When MgSnO3 in R32, no. 155 is calculated with SevenNet-l3i5 (machine-learned potential), the formation energy from the elements is -2.06 eV atom⁻¹.

When Cs2SiBrI5 in I4mm, no. 107 is calculated with PBE (remark: without LO-TO splitting), the ω_max(Γ) is 302 cm⁻¹.

When KCsClI in P4/mmm (at 1 GPa) is calculated with HSE06@PBE, the calculated lowest direct bandgap is 5.011 eV.

When MgZn3O4 in Amm2, no. 38 is calculated with PBEsol, the calculated lowest direct bandgap is 1.170 eV. Measurements on Mg0.25Zn0.75O (alloy, wurtzite, P63mc) find a band gap of 3.8 eV (film, 300 K, optical absorption).

We ran PET-MAD-S 1.6 (machine-learned potential) on ZnGeN2 in P3m1, no. 156 and found that its formation energy from the elements is -0.18 eV atom⁻¹.

We ran PBEsol on Li2MnCl4 in Cmmm and found that its formation energy from the elements is -1.53 eV atom⁻¹.

When Li8VO6 in R-3, no. 148 (lattice fixed to that of Li8HfO6) is calculated with PBE (remark: doubtful), the mean density of states in a window of roughly ±0.4 eV centred on EF is 0.235 states/eV per atom and the spin polarization around the Fermi energy is 99.33 %.

When CdSnSeTe in R3m, no. 160 is calculated with PET-OMat-S (machine-learned potential), the formation energy from the elements is -0.37 eV atom⁻¹.